Calculated properties

Crystal	Symmetry	System	Method	Remark	Result	measured
SnZn$_2$S$_4$	#82	fixed Zn$_2$SnSe$_4$ cell	LDA	-	calculated VBM–CBM gap 1.18 eV	-
ordered Ta$_{0.5}$Nb$_{0.5}$N	#38	-	LDA	-	density of states N(E) averaged over approximately E$_F$ ± 0.4 eV 0.202 states/eV per atom	-
In$_2$Si$_2$O$_7$ (indium disilicate)	#227	-	LDA	-	average volume per atom 9.4 Å^3/atom	In2Si2O7 (C2/m): volume = 11.89 Å³/atom (300 K, diffraction)
Pb$_3$SnMo$_4$O$_{16}$	#146	-	HSE06	-	formation energy per atom -1.76 eV/atom	-
PbCaTe$_2$	#65	-	r2SCAN-L	-	average volume per atom 33.7 Å^3/atom	-
CaB$_2$ZrS$_3$O$_3$	#1	-	HSE06	-	Debye temperature from elastic wave velocities 424.8 K	-
OsV$_5$	#65	-	optPBE-vdW	-	density of states N(E) averaged over approximately E$_F$ ± 0.2 eV 1.031 states/eV per atom	-
ordered CsVBr$_{2.5}$Cl$_{0.5}$	#38	-	HSE06	not the ground state	highest spin magnetic moment among all atomic sites 2.645 μB	-
Cu$_{10}$NiCo	#12	-	PBEsol	-	formation energy per atom 0.06 eV/atom	-
La$_6$SbAs$_2$Te$_3$	#12	-	PBEsol	-	formation energy per atom -1.53 eV/atom	-
HfCu$_2$Ba$_2$Se$_4$S	#8	-	PBEsol	-	transverse sound velocity v$_t$ of the polycrystalline aggregate 2.043 km s⁻¹; Debye temperature from elastic wave velocities 236.6 K	-
GaNbO$_4$ (gallium niobate)	#82	-	PBEsol	-	G$_{Hill}$ 16.63 GPa; Hill-averaged Young's modulus 45.18 GPa; energy relative to the C2/m phase 110.6 meV atom⁻¹; Poisson's ratio from the Hill-averaged bulk and shear moduli 0.359; speed of sound (longitudinal, polycrystalline) 5.480 km s⁻¹	-